KBBF (R$\bar{3}$c) was studied in DFT-r2SCAN, where its volume equals 11.6 Å³ per atom. When KBe2(BO3)F2 (R-3c) is measured, the volume is 11.77 Å³/atom (298 K, diffraction).
Within r2SCAN+rVV10, InTi$_{3}$Se$_{6}$ (Cm) is found to have a shear modulus of 20 GPa and a Young's modulus of 48 GPa.
Ag₂MgSiTe₄ (I4̄2m, tetragonal) was studied in DFT-r2SCAN, where its lattice thermal conductivity in its best direction at 300 K by the Boltzmann equation in r2SCAN equals 1.32 W/(m K), its mean lattice thermal conductivity with one isotope of each element at 300 K by the Boltzmann equation in r2SCAN equals 1.22 W/(m K), its share of the heat-carrying phonons' scattering that is by four-phonon collisions at 300 K by the Boltzmann equation in r2SCAN equals 25.1 %, its free path beyond which half of the heat is carried at 300 K by the Boltzmann equation in r2SCAN equals 29.9 nm, its lattice thermal conductivity along a at 300 K by the Boltzmann equation in r2SCAN equals 1.32 W/(m K) and its lattice thermal conductivity along b at 300 K by the Boltzmann equation in r2SCAN equals 1.32 W/(m K).
Within r2SCAN+U+rVV10, CaCoF$_{6}$ (R$\bar{3}$) is found to have a volume of 12.5 Å³ per atom.
Sr$_{2}$La$_{2}$MgSn$_{3}$O$_{12}$ (P1) was studied in DFT-HSE06, where its computed least direct gap equals 4.61 eV.
CoCu3Al6 (P3m1) was studied in DFT-r2SCAN, where its phonon-limited resistivity at 300 K along the best direction in r2SCAN, with any correction for spin-orbit coupling equals 4.82 μΩ cm.
C15 Laves phase TaV$_{2}$ was studied in Ziman's formula (on r2SCAN's electron-phonon coupling, with PBEsol's spin-orbit correction), where its rise of the phonon-limited resistivity with temperature at 300 K in r2SCAN, with any correction for spin-orbit coupling equals 0.379 % per K.
Ca(VO)2(PO4)2 (Fdd2) was studied in r2SCAN+U, where its shear modulus equals 74 GPa and its Young's modulus equals 185 GPa.
Within G0W0@r2SCAN (with r2SCAN's spin-orbit coupling added), Ga$_{2}$GeTe (I$\bar{4}$2d) is found to have a computed least direct gap by G0W0 with spin-orbit coupling of 0.81 eV and a computed excess of the least direct gap over the band gap by G0W0 with spin-orbit coupling of 0.00 eV.
CaZn2P2 (P-3m1) was studied in DFT-HSE06, where its computed band gap equals 1.55 eV.
Mg$_{2}$CdSeS$_{2}$ (Cmc2$_{1}$) was studied in r2SCAN+rVV10, where its bulk modulus equals 58 GPa.
CaZrV$_{2}$O$_{8}$ (I$\bar{4}$m2) was studied in the Bethe-Salpeter equation for an X-ray absorption spectrum (on r2SCAN's bands) (remark: at one of O's 2 sites), where its cross-section at the first peak of the O K edge by the Bethe-Salpeter equation equals 2.00 Mb.
Within DFT-r2SCAN, BaTh3As4 (R-3m) is found to have a logarithmic mean energy of the phonons that couple in r2SCAN of 12.7 meV, a product of λ and the phonons' mean square energy in r2SCAN of 60 meV² and a thermodynamic critical field at 0 K of 0 mT.
Within r2SCAN, with independent particles, Rb3Ag2F6 (I4/mmm) is found to have a film's extinction coefficient k at 365 nm of 0.02 and a film's refractive index n at 365 nm of 1.47.
Within an optimally tuned hybrid (PBE-based, with a spin-orbit correction), silver tellurite (P2$_{1}$/c) is found to have a computed excess of the least direct gap over the band gap, by the optimally tuned hybrid of 0.23 eV.
Within DFT-HSE06, terbium(III) telluride (Fddd) (remark: 4f levels left out) is found to have a computed band gap of 1.18 eV.
silicon monoselenide (Pnma) was studied in r2SCAN+rVV10, where its density equals 3.63 g/cm³, its energy above competing phases equals 48 meV/atom and its cohesive energy equals 4.09 eV/atom.
Al$_{2}$CS (P$\bar{3}$m1) was studied in r2SCAN+rVV10, where its shear modulus equals 37 GPa and its Young's modulus equals 91 GPa.
a Co$_{3}$Al$_{2}$B$_{2}$(061) slab (Cmmm) was studied in DFT-r2SCAN, where its work function equals 4.81 eV.
CaBi2O6 (P-31m) was studied in DFT-HSE06, where its computed least direct gap equals 3.08 eV, its computed band gap with spin-orbit coupling equals 2.86 eV, its density equals 6.96 g/cm³ and its energy above competing phases equals 36 meV/atom.
a Zr$_{2}$Mo$_{2}$C$_{3}$(10$\bar{1}$7) slab (R$\bar{3}$m) was studied in DFT-r2SCAN, where its work function equals 3.78 eV.
NaSr$_{7}$ (Fm$\bar{3}$m) was studied in DFT-r2SCAN, where its density equals 2.41 g/cm³, its energy above competing phases equals 30 meV/atom and its states at Fermi level equals 0.68 per eV per atom.
Within DFT-r2SCAN, CaLaZn$_{10}$ (Pmmm) is found to have a volume of 17.5 Å³ per atom.
MgZn$_{4}$Se$_{5}$ (P3m1) was studied in r2SCAN's bands fitted to HSE06's (with spin-orbit coupling), where its band gap of the bands used, in HSE06 with spin-orbit coupling equals 2.32 eV.
Zr$_{2}$(AsO$_{4}$)$_{2}$(SO$_{4}$) (Pc) was studied in G0W0@r2SCAN, where its computed least direct gap by G0W0, before the exciton equals 7.60 eV.
Within r2SCAN, intrinsic part, bands filled at 300 K, 1T-SiTe2 (P-3m1) is found to have a spin Hall conductivity in r2SCAN with the spin along its own flow of 69 ħ/e S/cm and a spin Hall conductivity in r2SCAN of 119 ħ/e S/cm.
Within phonons at Γ and the response to a field (r2SCAN), CuAl$_{3}$As$_{2}$Se$_{2}$ (P$\bar{4}$m2) is found to have a static permittivity, as AMSET was given it of 9.6 and a polar phonon's effective energy of 43 meV.
Within DFT-r2SCAN, CuFeIrS4 (Imma) is found to have a density of 6.33 g/cm³, an energy above competing phases of 57 meV/atom, a cohesive energy of 4.40 eV/atom and a states at Fermi level of 0.19 per eV per atom.
Sr$_{2}$ScGaO$_{5}$ (Ima2) was studied in DFT-r2SCAN, where its lattice thermal conductivity along a at 300 K by the Boltzmann equation in r2SCAN equals 3.05 W/(m K), its lattice thermal conductivity along b at 300 K by the Boltzmann equation in r2SCAN equals 3.13 W/(m K), its lattice thermal conductivity along c at 300 K by the Boltzmann equation in r2SCAN equals 3.14 W/(m K), its free path beyond which half of the heat is carried at 300 K by the Boltzmann equation in r2SCAN equals 30.4 nm, its mean lattice thermal conductivity with one isotope of each element at 300 K by the Boltzmann equation in r2SCAN equals 3.11 W/(m K) and its share of the heat-carrying phonons' scattering that is by four-phonon collisions at 300 K by the Boltzmann equation in r2SCAN equals 10.4 %.
TiMo$_{7}$ (P4/mmm) was studied in DFT-r2SCAN, where its mean ε2 of the transitions between bands from 800 to 2500 nm equals 39.9, its mean absorption of a small sphere in water from 700 to 1350 nm equals 3.6 μm² per μm³ and its mean absorption of a small sphere in water from 400 to 700 nm equals 9.9 μm² per μm³.
Within r2SCAN+rVV10, Bi3SbSe6 (P21/m) is found to have a shear modulus of 10 GPa and a Young's modulus of 28 GPa.
Within DFT-r2SCAN, Co$_{4}$MnS$_{8}$ (F$\bar{4}$3m) is found to have a formation energy of -0.52 eV per atom.